Simulation summary

Formula	Space group	System	Functional	Remark	Result	measured
AlTa4C3 MAX phase	-	Hg atom occupying an Al lattice site, 25% Hg substitution	r²SCAN	-	electronic DOS in a window of about ±0.4 eV centered on the Fermi energy 0.279 states/eV per atom	-
monoclinic InScO3	C2/m, monoclinic	(1 0 0) slab, film thickness 17.3 Å	GGA-PBEsol	doubtful: it includes the strain energy of another functional's geometry	surface energy 1.13 J m⁻²	-
tetragonal scandium orthotantalate	I-4m2, tetragonal	-	GGA-PBEsol	doubtful	mh* (harmonic average over directions) 1.740 m_0	-
W	Im-3m	Nb substituting for W, 1 in 32	r2SCAN+SOC	-	electronic DOS in a window of about ±0.4 eV centered on the Fermi energy 0.380 states/eV per atom	-
C-type lanthanum sesquioxide	-	Sc atom occupying a La lattice site (site 2 of 2), 1/16 substitution	GGA-PBEsol	-	substitution energy E_sub 0.39 eV	-
hexagonal zirconium(III) nitride	P6_3/mmc, hexagonal	-	PET-OMat-S (machine-learned potential)	-	volume 12.1 Å³/atom	ZrN (Fm-3m): volume 11.99 Å³/atom (diffraction)
IrCuAl2	Cmme	neutral Al vacancy (12-fold site), 32-atom cell	r²SCAN	-	electronic DOS in a window of about ±0.4 eV centered on the Fermi energy 0.205 states/eV per atom	-
graphite (carbon)	P6_3/mmc, hexagonal	neutral H at an interstitial site, cell size N_atoms = 48	LDA	doubtful	total magnetic moment per cell 0.491 Bohr magnetons; maximum local spin moment 0.043 Bohr magnetons	-
zinc-blende indium monoantimonide	F-43m, cubic	(1 1 0) slab, film thickness 13.9 Å	LDA	-	calculated energy band gap 0.44 eV	bulk InSb (zincblende, F-43m): band gap 0.17 eV (300 K)
famatinite-type Cu3AsSe4	-	Sn atom occupying an As lattice site, 1/4 substitution	GGA-PBEsol	-	cell parameter a 5.548 Å; unit-cell parameter c 11.05 Å; mean distance between the dopant and its 4 nearest neighbours 2.572 Å; ΔV/V (per-atom volumes) 0.961 %	-
rhombohedral GaInPAs	R3m, rhombohedral	(11-20) slab, film thickness 10.4 Å	HSE06@PBE	-	IP 5.44 eV	-
orthorhombic OsB2	Pmmn	(100) surface, 4.3 Å film	GGA-PBE	-	surface energy 2.71 J m⁻²	-
delta-dinickel silicide	-	(0 0 1) slab, film thickness 7.0 Å	GGA-PBEsol	-	electronic DOS in a window of about ±0.2 eV centered on the Fermi energy 0.498 states/eV per atom	-
Au4PbSiP4	Amm2	-	PET-OMat-S (machine-learned potential)	doubtful: the cell and its end members may not have kept one structure	ΔH_mix relative to Au2PbP2 (Cmcm) and Au2SiP2 (Cmcm) -10.52 meV/atom	-
rhombohedral Y4LaN5	R-3m, rhombohedral	(11-20) slab, film thickness 7.0 Å	HSE06+D3(BJ)-ATM	-	electron affinity (EA) 1.47 eV	-
monoclinic tungsten monoboride	C2/c, monoclinic	neutral O at an interstitial site, cell size N_atoms = 32	r²SCAN	-	maximum host-atom displacement 0.179 Å	-
cubic Sn5C3	P-43m, cubic	Bi atom occupying a Sn lattice site (4-fold site), 1/20 substitution	GGA-PBE	-	electronic DOS in a window of about ±0.4 eV centered on the Fermi energy 0.256 states/eV per atom	-
rhombohedral PbBaS2	R-3m, rhombohedral	-	SevenNet-0 (machine-learned potential)	-	volume 30.3 Å³/atom	-
monoclinic AlGa2N3	Cm, monoclinic	neutral Ga vacancy (site 1 of 4), cell size N_atoms = 24	GGA-PBEsol	-	mean radial displacement of the defect's first coordination shell (positive outward) 0.168 Å; maximum host-atom displacement 0.173 Å	-
rhombohedral yttrium monochloride	R-3m, rhombohedral	-	LDA (VWN)+SOC	-	calculated energy band gap 0.00 eV	-
NbWMo2S8	Pmm2	Br substituting for S (next to 1 Mo and 2 Nb), 1 in 16	r2SCAN+rVV10	doubtful: it includes the strain energy of another functional's geometry	substitution energy E_sub -0.21 eV	-
HP3-silicon(IV) sulfide	-	(1 1 0) slab, film thickness 13.4 Å	PBE+D3	-	IP 6.77 eV	-
monoclinic BiSb3Se2Te4	Cm, monoclinic	I atom occupying a Te lattice site (site 1 of 4), 1/12 substitution	PBE+D3(BJ)	-	calculated energy gap between occupied and unoccupied states 0.000 eV	-
monoclinic Sn2GeSSe5	Cm, monoclinic	nanosheet, number of layers: 1	r²SCAN	doubtful: it includes the strain energy of another functional's geometry	formation energy per atom -0.32 eV per atom	-